DFT results

When a (110) film of Hf4C3N (about 11 Å thick ({100} on the underlying cubic axes), with O for the outermost C) is calculated with rev-vdW-DF2, the computed band gap is 0.0 eV.
We ran EAM (force field) on rhombohedral Ni₃Co₃W₂ [R32] and found that its volume is 13 Å³ per atom.
When a substitutional W impurity at the Au site (W_Au) in delta-SnAu [P6₃/mmc] (on 1 of 16 sublattice sites) is calculated with r2SCAN meta-GGA, the energy of substitution is 2.5 eV.
We ran PET-OMAD-S (machine-learned potential) on a substitutional Cd impurity at the Mg site (Cd_Mg) in tetragonal Rh₂MoMg [P4/mmm] (on 1 of 8 sublattice sites) and found that its energy of substitution is 0.5 eV.
When the (100) surface of Np2Pt2In [P4/mbm] (7.6 Å film) is calculated with vdW-DF2 (remark: not the ground state), the net magnetic moment μ is 1.6 μ_B/atom.
We ran r2SCAN meta-GGA on a neutral C vacancy (site 2 of 2) in Ta5Nb3C2N2 [P3m1] (48-atom cell) and found that its N(E) within ~0.4 eV of E_F is 0.414 states/eV per atom.
We ran DFT-LDA on a neutral In-on-Sb antisite (In_Sb) (next to 1 Al and 3 In) in monoclinic Al₂In₃AsSb₄ [C2] (pure-element reservoirs, 30-atom supercell) (remark: doubtful: it includes the strain energy of another functional's geometry) and found that its formation enthalpy is 1.7 eV.
We ran PET-OMAD-S+D3(BJ) (machine-learned potential) on monoclinic In₆TeS₃Se₂ [Cm] and found that its volume is 27 Å³ per atom.
When an ultrathin sheet of monoclinic SnNbS₄ [C2/m] (number of layers: 1) is calculated with r²SCAN+D3(BJ), the work function Φ is 5.7 eV.
We ran rev-vdW-DF2 on tetragonal PdNb₄Ta₅ (110) [P4/mmm] (9.3-Å-thick slab) and found that its N(E) within ~0.2 eV of E_F is 1.101 states/eV per atom.
We ran optB88-vdW on a neutral Pt-on-Zr antisite (Pt_Zr) in hexagonal PtV₃Zr₂ [P6₃/mmc] (periodic cell with 36 atoms) and found that its N(E) within ~0.4 eV of E_F is 1.095 states/eV per atom.
When a (110)-oriented film of MgCaSrP₂ (around 8 Å in thickness, indices relative to the ordered structure's axes) is calculated with HSE06 hybrid DFT, the ionization energy is 3.4 eV.
When a substitutional Sb impurity at the Si site (Sb_Si) in tetragonal GaPd₂SrSi [P4/nmm] (on 1 of 8 sublattice sites) is calculated with MS-PBEl, the N(E) within ~0.4 eV of E_F is 0.527 states/eV per atom.
We ran HISS on WMoRh2 [Pmm2] and found that its N(E) within ~0.4 eV of E_F is 0.620 states/eV per atom.
When triclinic RbSbS₂ [P1̄] is calculated with HSE06 hybrid DFT, the computed largest gap near E_F is 2.534 eV and the computed energy gap between occupied and unoccupied states is 2.534 eV.
When the (010) surface of BaSbAs [P21/m] (6.4 Å film) is calculated with r²SCAN+SOC (remark: doubtful: it includes the strain energy of another functional's geometry), the γ_surf is 0.6 J m-2.
We ran GGA-PBEsol on a neutral Li-on-Zn antisite (Li_Zn) in tetragonal GaZn₂LiO₄ [I4̄2m] (periodic cell with 32 atoms) (remark: doubtful: the moment doesn't fit the electron count, so bands are partly filled on this k-mesh) and found that its computed largest gap near E_F is 2.036 eV and its computed energy gap between occupied and unoccupied states is 0.000 eV.
We ran HSE06 hybrid DFT on Fe substituting for Zn (site 1 of 3) in Hg2Zn3Se3Te2 [Cm] (1 in 9) (remark: doubtful: it includes the strain energy of another functional's geometry) and found that its energy of substitution is 0.6 eV.
When orthorhombic AlGaIn₃Sb₅ (100) [Imm2] (9.0-Å-thick slab) is calculated with DFT-LDA, the ionization energy is 4.7 eV.
When a substitutional Au impurity at the Zn site (Au_Zn) in monoclinic Sn₂ZnBa [C2/c] (on 1 of 8 sublattice sites) is calculated with GGA-PBEsol, the N(E) within ~0.4 eV of E_F is 0.317 states/eV per atom.
When orthorhombic VLuO₃ (100) [Pnma] (5.5-Å-thick slab) is calculated with r2SCAN meta-GGA, the net magnetic moment μ is 0.4 μ_B/atom.
We ran GGA-PBEsol on Cu substituting for Ni (next to 6 Ir, 2 Ni and 4 Zr) in Zr2Ir3Ni3 [Pmmm] (1 in 12) and found that its N(E) within ~0.4 eV of E_F is 0.764 states/eV per atom.
We ran r2SCAN meta-GGA on a substitutional Sb impurity at the N site (Sb_N) (site 2 of 2) in beta-germanium nitride (on 1 of 16 sublattice sites) and found that its a-axis length is 8.311 Å, its cell length c is 3.100 Å, its average nearest-neighbor distance at the 3-coordinate dopant site is 2.398 Å and its relative change in volume per atom is 7.131 %.
We ran TPSS on an ultrathin sheet of rhombohedral germanium selenide [R3̄m] (3 layers thick) and found that its computed band gap is 0.5 eV. Experiment gives GeSe (Pnma) a band gap of 1.26 eV (nanostructure, 4 layers, diffuse reflectance).